When Sc2CuAgSn2S6 in Cm (+2% uniaxial strain along [100]) is calculated with PET-OMAD-S (machine-learned potential), the volume per atom is 20.6 Å^3/atom.
When BiSbTe2I2 in Pm is calculated with MACE-MPA-0+D3(BJ) (machine-learned potential), the volume per atom is 36.0 Å^3/atom.
We ran DFT-HSE06 on SrLuAuS3 in Cmcm and found that its volume per atom is 22.4 Å^3/atom.
We ran r²SCAN+SOC on blue gold (AuIn2) (-1.6% strain applied along the [111] axis) and found that its volume per atom is 23.3 Å^3/atom. Measurements on unstrained AuIn2 (Fm-3m) find a volume of 22.91 Å³/atom (diffraction).
When MgBiO3 in R-3 is calculated with DFT (LDA), the volume per atom is 13.5 Å^3/atom.
When NaGaSe2 in R-3m is calculated with WC, the volume per atom is 21.5 Å^3/atom.
We ran DFT-PBEsol on ScWN3 in P21/m and found that its volume per atom is 13.7 Å^3/atom.
When ordered Sc0.5Al0.5N in P3m1 (-0.75% strain applied along the [11-20] axis) is calculated with OFR2, the volume per atom is 12.3 Å^3/atom.